orthorhombic ZrGeTe4(110) [Cmc21], 11.5 Å film by PBE → E_vac − E_VBM 4.72 eV
TaVO5 [P21/m], (010) surface, 7.4 Å film by LDA → E_vac − E_VBM 6.93 eV
monoclinic InAlPAs(010) [Cc], 4.1 Å film by RPBE → E_vac − E_VBM 5.33 eV
CdZn4S5 [R3m], (11-20) surface, 5.8 Å film by LDA → E_vac − E_VBM 6.37 eV
tetragonal Ge2CO2 [I-4m2], atomically thin sheet, 1 layer by PBE+D3(BJ) → E_vac − E_VBM 7.55 eV
phase III nitrate of potash(11-20), 5.5 Å film by r²SCAN → E_vac − E_VBM 6.42 eV
Janus PtSSe, atomically thin sheet, 2 layers by LDA (remark: doubtful) → E_vac − E_VBM 5.87 eV
monoclinic ZrSnS4 [C2/m], atomically thin sheet, 3 layers by r2SCAN+rVV10 → E_vac − E_VBM 6.87 eV
NaCl, (001) film, about 14 Å thick by PBEsol → E_vac − E_VBM 6.70 eV
Ta2O5 [Cmmm], (010) surface, 13.0 Å film by PW91 → E_vac − E_VBM 5.37 eV
SiSn [Cm], (010) surface, 8.4 Å film, hydrogen-capped by AM05 → E_vac − E_VBM 4.41 eV
rhombohedral InGa2Al2Sb5(11-20) [R3m], 4.5 Å film by LDA → E_vac − E_VBM 5.14 eV
monoclinic GeSiO4(010) [P21/c], 6.5 Å film by PBE+D3(BJ) → E_vac − E_VBM 8.59 eV
orthorhombic tridymite (SiO2) [C2221], (110) surface, 13.2 Å film by PBE → E_vac − E_VBM 6.54 eV [experiment: SiO2 (amorphous): ionisation energy = 9.4 eV]
Sn3S5Se [R3], sheet, 3 layers by PBE+D3(BJ) (remark: doubtful) → E_vac − E_VBM 6.63 eV
wurtzite zinc monoselenide(10-10) [P63mc], 10.3 Å film by PBE → E_vac − E_VBM 5.61 eV [experiment: ZnSe (F-43m): ionisation energy = 6.76 eV]
HfPtSe4, sheet by PBE0@PBE → E_vac − E_VBM 6.27 eV
monoclinic Cd3Zn2Se4Te(010) [Cm], 4.3 Å film by PBE+D3 → E_vac − E_VBM 5.64 eV
monoclinic Ge2SSe [P21/m], atomically thin sheet, 1 layer by LDA → E_vac − E_VBM 4.92 eV [experiment: Ge2SSe (alloy, Pnma): ionisation energy = 5.6 eV (XPS)]
orthorhombic MgNb2O5(001) [Cmcm], 4.9 Å film by PBEsol → E_vac − E_VBM 5.12 eV
alpha-SnSe [Pnma], sheet, 3 layers by SCAN → E_vac − E_VBM 4.51 eV [experiment: SnSe (orthorhombic (GeS-type, Pnma)): ionisation energy = 4.92 eV ((100) face, XPS secondary cut-off)]
KSrCO3F [P-6m2], (11-20) surface, 5.2 Å film by r²SCAN → E_vac − E_VBM 5.50 eV
1T-HfS2 [P-3m1], sheet, 5 layers by optB86b-vdW → E_vac − E_VBM 6.39 eV
layered hexagonal AlN [P63/mmc], (0001) surface, 18.8 Å film by PBE → E_vac − E_VBM 5.10 eV [experiment: AlN (P63mc): ionisation energy = 9.5 eV (air-exposed epitaxial film, unchanged after sputter and anneal, synchrotron ARUPS)]